Calculated properties

formula & symmetry & case & functional & result & expt. \\
\hline
α-silver gallium oxide & R$\bar{3}$m & - & GGA-PBEsol & cell volume per atom 12 Å³/atom & AgGaO2 (Pna21): volume 13.59 Å³/atom (293 K, diffraction) \\
CaAgTe2 & P4/mmm & - & SevenNet-l3i5 (machine-learned potential) & formation enthalpy -0.7 eV/atom & - \\
Ca1 O10 Sr1 Ti4 & P1 & ε$_{biax}$ = -3% in the (100) plane & GGA-PBEsol & strain-induced change in total energy 14.71 meV/atom; mean in-plane stress (negative in compression) -6.096 GPa & - \\
Ag3 Au4 & Immm & - & EAM (force field) & Hill-averaged shear modulus G$_{H}$ 33.68 GPa; Young's modulus (Voigt–Reuss–Hill average) 93.68 GPa; Poisson's ratio (Voigt–Reuss–Hill average) 0.391; isotropic aggregate V$_{P}$ 3.455 km/s; transverse sound velocity v$_{t}$ of the polycrystalline aggregate 1.463 km/s; Θ$_{D}$ (elastic) 192.4 K & - \\
Cd1 Hg1 S1 Se1 & Ima2 & - & LDA & computed energy gap 0.0 eV & - \\
Nb1 O5 Ta1 & Cm & sheared by +4.5% between the [001] and [010] axes & GGA-PBEsol & computed energy gap 2.8 eV & - \\
MgCd4Zn3S8 & P3m1 & - & GGA-PBEsol & cell volume per atom 22 Å³/atom & - \\
VAu2 & Cmcm & -4.5% uniaxial strain along [100] & r²SCAN & computed energy gap 0.0 eV & - \\